Computed values

Crystal	Space group	Case	Functional	Remark	Result	measured
MnFe2Rh9	P4/mmm, #123	neutral V_Rh defect (site 1 of 4), 48 atoms per supercell	r²SCAN+rVV10	not the ground state; doubtful	net spin moment of the cell 47.69 μB	-
Ca2AuCu	P4/mmm, #123	Ag_Cu defect, 1-in-8 replacement	r²SCAN+SOC	doubtful: it includes the strain energy of another functional's geometry	substitution energy -0.57 eV	-
Nb3WMo2(1 0 0) slab	Cmmm, #65	6.8 Å slab	HSEsol	doubtful: it includes the strain energy of another functional's geometry	surface energy 3.27 J/m2	-
ordered W0.5Mo0.5Ge	P-6m2, #187	-	GGA-PBEsol	-	lowest optical phonon at the zone centre (negative if imaginary) 159.8 cm⁻¹	-
PuRh3(1 1 1) slab	Pm-3m, #221	9.1 Å slab	LDA (VWN)	-	density of states within about 0.2 eV of the Fermi level 4.520 states/eV per atom	-
Ta2WTiC4	I-4m2, #119	-	GGA-PBEsol	without LO-TO splitting	top optical phonon 661 cm-1	-
ordered Hf0.6Zr0.4C(1 1 0) slab	I4/mmm, #139	9.3 Å slab	HISS	doubtful: it includes the strain energy of another functional's geometry	surface energy 1.89 J/m2	-
ScTiCu4Al2(1 1 0) slab	I41/amd, #141	4.3 Å slab	MACE-MPA-0 (machine-learned potential)	-	surface energy 1.47 J/m2	-
BaCu2P4(0 1 0) slab	Fddd, #70	10.0 Å slab	GGA-PBEsol	-	density of states within about 0.2 eV of the Fermi level 0.193 states/eV per atom	-
Au2GeBi2	P-1, #2	-	HSE	-	density of states within about 0.2 eV of the Fermi level 0.360 states/eV per atom	-
pyrochlore-type La2Zr2O7	-	Lu_Zr defect, 1-in-8 replacement	r²SCAN	-	net spin moment of the cell 1 μB; largest spin moment on one atom 0.109 μB	-
SiGe	P4122	(001) surface, 4.2 Å film, hydrogen-capped	HISS	-	calculated smallest direct gap 3.661 eV	-
Al6N5P	P31m, #157	neutral V_N defect (site 2 of 2), 36 atoms per supercell	GGA-PBEsol	-	calculated widest gap near the Fermi level 1.866 eV; calculated gap between filled and empty levels 0.041 eV	-
BaNiF4	Cmc21, #36	-	r²SCAN	-	lattice constant a 4.166 Å; lattice constant b 14.40 Å; lattice constant c 5.785 Å; density 5.205 g/cm³; mean distance to the nearest neighbour 2.088 Å; shortest distance between two atoms 1.946 Å	a = 4.14 Å (on the paper's own axes)
ordered MoReS2.5Te1.5	Pm, #6	As_S defect (site 4 of 5), 1-in-10 replacement	HSE	-	density of states within about 0.4 eV of the Fermi level 0.292 states/eV per atom	-
SrRuP(1 0 0) slab	P4/nmm, #129	10.0 Å slab	r²SCAN	-	density of states within about 0.2 eV of the Fermi level 0.698 states/eV per atom	-
Sc4GeO8	C2/m, #12	-	HSE	-	calculated widest gap near the Fermi level 5.204 eV; calculated gap between filled and empty levels 5.204 eV	-
BaPd2Ge	R-3m	-	GGA-PBEsol	-	energy of formation -0.64 eV/atom	-
ScZr8	-	(10-10)-oriented film, t_film ≈ 7 Å, surface ∥ parent {11-20}_hex	mBEEF	-	calculated band gap 0.00 eV	-
palmierite-type Ba3Nb2O8	R-3m, #166	Sb_Nb defect, 1-in-4 replacement	r²SCAN	-	substitution energy 5.41 eV	-
ordered CaSnSe1.5S0.5	I4/mmm, #139	-	r²SCAN	-	bulk modulus 55 GPa	-
Cu6InSn(11-20) slab	P-6m2, #187	10.9 Å slab	r²SCAN	-	density of states within about 0.2 eV of the Fermi level 0.355 states/eV per atom	-
BiSbSeTe2	R3m, #160	ultrathin sheet, number of layers: 1	PBEsol+D3(BJ)	-	mean electron mass 0.09 m_e	-
ScAl2Si2	P-3m1	(0001) surface, 18.5 Å film	SevenNet-l3i5 (machine-learned potential)	-	surface energy 0.86 J/m2	-